Calculated properties

crystal  symmetry  case  experiment  functional  remark  result
Bi1 Li3  No. 194  -  -  vdW-DF2  without LO-TO splitting  highest Γ-point phonon frequency 391 cm-1
As1 Cd2 Cl1  No. 156  under biaxial strain of +1.2% in the (0001) plane  -  PW91  -  E_strain 1.805 meV atom⁻¹; mean in-plane stress (negative in compression) 0.884 GPa
ZnTiO3  C2/m  -  ZnTiO3 (R-3): band gap = 3.06 eV  LDA  -  calculated Eg^dir 3.540 eV
O4 Ti1 V1  No. 65  under biaxial strain of -2.4% in the (100) plane  -  PBEsol  -  maximum first-shell V–neighbour separation r_max 1.938 Å; out-of-plane strain ε⊥ for the (100) orientation 0.892 %
Co2 Ni1 Ru1 Si8  No. 65  -  -  LDA (VWN)  -  average DOS within approximately ±0.4 eV of the Fermi level 0.340 states/eV per atom
Al1 O3 Y1  No. 74  -0.75% [001] uniaxial strain  -  PBEsol  -  maximum first-shell Y–neighbour separation r_max 2.322 Å; mean transverse normal strain 0.220 %
Co3 Pd1  No. 44  under biaxial strain of -3.6% in the (010) plane  -  MEAM (force field)  -  volume per atom 12 Å3/atom
Be3 Ca1 O4  No. 190  -  -  PBE  -  enthalpy of formation -2.7 eV atom⁻¹
Co1 In1 O4 Sr1  No. 174  -  -  PBE+U  -  volume per atom 13 Å3/atom
La4 O9 Y2  No. 12  under biaxial strain of +0.8% in the (001) plane  -  PBE  -  maximum first-shell La–neighbour separation r_max 2.718 Å; out-of-plane strain ε⊥ for the (001) orientation -1.128 %
Ga3 In1 S2 Se2  No. 156  at 6 GPa  -  HSE06@PBE  -  calculated Eg^dir 2.058 eV
Ce1 Ni4 Zr1  No. 216  under biaxial strain of -1% in the (001) plane  -  PBEsol  -  volume per atom 14 Å3/atom
O3 Sr1 Ti1  No. 99  -  O3 Sr1 Ti1 (cubic perovskite, Pm-3m): highest zone-centre phonon = 544 cm⁻¹ (single crystal, 300 K, infrared ellipsometry)  PBE  without LO-TO splitting  highest Γ-point phonon frequency 543 cm-1
O2 Zr1  No. 137  -  -  GLLB-SC  -  CBM effective mass 1.02 m₀
Al1 Ni3 Zn2  No. 123  -  -  PBE  -  volume per atom 12 Å3/atom
Ca1 Sr1 Te2  No. 123  -  -  PBEsol+D3  doubtful  CBM effective mass 0.33 m₀
Ag1 Co1  No. 156  -  -  LDA  -  average DOS within approximately ±0.2 eV of the Fermi level 0.628 states/eV per atom; average band velocity magnitude at EF 4.437 10⁵ m/s; electron spin polarization in an energy window around EF -48.98 %; largest atomic spin magnetic moment 1.635 μ_B
h-BN  -  under biaxial strain of -1% in the (0001) plane  unstrained BN (hexagonal, P63/mmc): band gap = 5.97 eV (bulk)  PBE  -  calculated band gap 3.5 eV
Ba3 Nb2 O9 Sr1  No. 194  at 6 GPa  -  revPBE  -  CBM effective mass 1.39 m₀
Al3 Fe1  No. 221  -  -  r²SCAN  doubtful  volume per atom 13 Å3/atom
InCuAl2O4  P-6m2  -  -  PET-OMAD-S (machine-learned potential)  -  lowest optical-branch frequency at the BZ center (negative for an imaginary mode) 55.03 cm-1
C2 Ge1 Re4 Si1 Y2  No. 38  under biaxial strain of -3.6% in the (001) plane  -  PBEsol  -  E_strain 43.80 meV atom⁻¹; mean in-plane stress (negative in compression) -12.30 GPa
B2 Mg1 O6 Zr1  No. 148  under biaxial strain of -1.5% in the (0001) plane  -  PBEsol  -  out-of-plane strain ε⊥ for the (0001) orientation 1.411 %
Mg1 O6 Sn5  No. 6  -  -  LDA  doubtful: it includes the strain energy of another functional's geometry  enthalpy of formation -1.6 eV atom⁻¹